r²SCAN+rVV10 run on Cs2AgSbCl6 double perovskite [Fm-3m] finished: volume per atom = 29.9 Å^3/atom [expt.: volume = 30.32 Å³/atom (213 K, diffraction)]
PBE run on orthorhombic LiCaP [Pnma] finished: volume per atom = 19.1 Å^3/atom